L12 NaPb3; DFT (PBEsol); a-axis lattice constant 4.851 Å; D_calc 9.375 g/cm³; nearest-neighbor distance averaged over all atoms 3.430 Å; minimum distance between any two atoms 3.430 Å [experimental value: a = 4.884 Å (AuCu3 I type (L1_2))]
Sn4S5Se3 (Pm), Bi substituting for Se (site 3 of 3), 1 in 6; PBE+D3(BJ); a-axis lattice constant 6.460 Å; b 3.730 Å; c-axis lattice parameter 11.89 Å; average distance from the impurity site to the 3 nearest atoms 3.103 Å; ΔV/V (per-atom volumes) 0.354 %
iridarsenite (iridium diarsenide); DFT (PBEsol); a-axis lattice constant 6.066 Å; b 6.083 Å; c-axis lattice parameter 6.177 Å; D_calc 10.84 g/cm³; nearest-neighbor distance averaged over all atoms 2.441 Å; conventional unit-cell parameter β 113.2 degrees [experimental value: a = 6.055, b = 6.072, c = 6.159 Å (powder, on the paper's own axes), density = 10.83 g/cm³ (arsenopyrite, 298 K)]
TiTaMo2 (Fm-3m); DFT (PBEsol); a-axis lattice constant 6.329 Å
MnB2MoO6 (R-3), Ta substituting for Mo, 1 in 4; DFT (PBEsol); a-axis lattice constant 4.739 Å; c-axis lattice parameter 15.03 Å; average distance from the impurity site to the 6 nearest atoms 1.995 Å; ΔV/V (per-atom volumes) 1.192 %
CdZnSn2O6 (R3); DFT (PBEsol); a-axis lattice constant 5.406 Å; c-axis lattice parameter 14.39 Å
Se (elemental selenium) (C2); DFT (PBEsol); a-axis lattice constant 12.46 Å; b 12.31 Å; c-axis lattice parameter 8.760 Å
Y5Si3 (P63/mcm), Ge substituting for Si, 1 in 12; DFT (PBEsol); a-axis lattice constant 8.376 Å; c-axis lattice parameter 6.286 Å; average distance from the impurity site to the 11 nearest atoms 3.178 Å; ΔV/V (per-atom volumes) 0.169 %
Al4P3As (Amm2), Pb substituting for Al (next to 2 As and 2 P), 6.25% Pb; DFT-LDA; a-axis lattice constant 3.900 Å; b 7.834 Å; c-axis lattice parameter 11.07 Å; average distance from the impurity site to the 4 nearest atoms 2.660 Å; ΔV/V (per-atom volumes) 2.054 %
rock-salt tin(II) selenide; DFT (PBEsol); a-axis lattice constant 5.946 Å [experimental value: a = 5.99 Å (NaCl type, 298 K)]
HfTi2N3 (P-3m1); DFT (PBE); a-axis lattice constant 3.094 Å; c-axis lattice parameter 7.493 Å; D_calc 8.456 g/cm³; nearest-neighbor distance averaged over all atoms 2.166 Å; minimum distance between any two atoms 2.138 Å
GaAl2N3 (Cmc21); r2SCAN meta-GGA; a-axis lattice constant 3.132 Å; b 16.26 Å; c-axis lattice parameter 5.055 Å; D_calc 4.275 g/cm³; nearest-neighbor distance averaged over all atoms 1.895 Å; average distance between Ga and its 4 nearest neighbours 1.944 Å
CdSbS2Br (C2/m); DFT (PBEsol); a-axis lattice constant 12.84 Å; b 3.923 Å; c-axis lattice parameter 9.484 Å; conventional unit-cell parameter β 91.41 degrees [experimental value: a = 12.938 Å (293.15 K, X-ray diffraction, on the paper's own axes)]
Heusler TiFe2Sn (Fm-3m), Al substituting for Sn, 25% Al; DFT (PBEsol); a-axis lattice constant 5.920 Å; average distance from the impurity site to the 8 nearest atoms 2.515 Å; ΔV/V (per-atom volumes) -2.381 %
ordered Sc0.6In0.4N (C2/m), carbon-on-nitrogen substitution (site 1 of 3), 20% C-doped; DFT (PBEsol); a-axis lattice constant 10.62 Å; b 3.219 Å; c-axis lattice parameter 7.936 Å; average distance from the impurity site to the 6 nearest atoms 2.299 Å; ΔV/V (per-atom volumes) 2.228 %
CuSnO2 (P4mm); PBE+D3(BJ); a-axis lattice constant 3.848 Å; c-axis lattice parameter 4.129 Å; D_calc 5.819 g/cm³; nearest-neighbor distance averaged over all atoms 2.032 Å; mean layer spacing 4.129 Å
CoNiSi4 (R-3m), arsenic-on-silicon substitution (4-fold site), on 1 of 16 sublattice sites; DFT (PBEsol); a-axis lattice constant 3.791 Å; c-axis lattice parameter 18.61 Å; average distance from the impurity site to the 4 nearest atoms 2.355 Å; ΔV/V (per-atom volumes) 1.698 %
Ni2B (dinickel boride) (I4/mcm); DFT (PBE); a-axis lattice constant 4.971 Å; c-axis lattice parameter 4.273 Å; D_calc 8.064 g/cm³; nearest-neighbor distance averaged over all atoms 2.132 Å; average distance between Ni and its 15 nearest neighbours 2.472 Å [experimental value: a = 4.993, c = 4.249 Å (CuAl2 type), density = 7.9 g/cm³ (CuAl2 type)]
MoB2 (P63/mmc), S substituting for B (site 2 of 3), 1 in 32; DFT (PBE); a-axis lattice constant 3.037 Å; c-axis lattice parameter 14.07 Å; average distance from the impurity site to the 3 nearest atoms 1.873 Å; ΔV/V (per-atom volumes) 1.791 %
InSb (indium(III) antimonide); DFT (PBE); a-axis lattice constant 6.639 Å [experimental value: a = 6.479 Å (298 K)]
Co3Ni3P4 (Pmm2); DFT (PBE); a-axis lattice constant 3.165 Å; b 6.395 Å; c-axis lattice parameter 5.838 Å
NbVO5 (Cm), hafnium-on-niobium substitution, on 1 of 4 sublattice sites; r2SCAN meta-GGA; a-axis lattice constant 12.30 Å; b 3.736 Å; c-axis lattice parameter 4.055 Å; average distance from the impurity site to the 6 nearest atoms 2.060 Å; ΔV/V (per-atom volumes) 1.534 %
Zr6CN3 (R3), sulfur-on-nitrogen substitution (site 1 of 3), on 1 of 9 sublattice sites; DFT (PBE); a-axis lattice constant 5.733 Å; c-axis lattice parameter 15.98 Å; average distance from the impurity site to the 6 nearest atoms 2.477 Å; ΔV/V (per-atom volumes) 2.753 %
Zr2TiPtSi4 (Pm), As substituting for Si (site 2 of 4), under -2% of biaxial strain in the (001) plane (on the ordered crystal's own axes), 6.25% As; DFT (PBEsol); a-axis lattice constant 4.974 Å; b 3.655 Å; c-axis lattice parameter 7.139 Å; average distance from the impurity site to the 9 nearest atoms 2.786 Å; ΔV/V (per-atom volumes) 1.105 %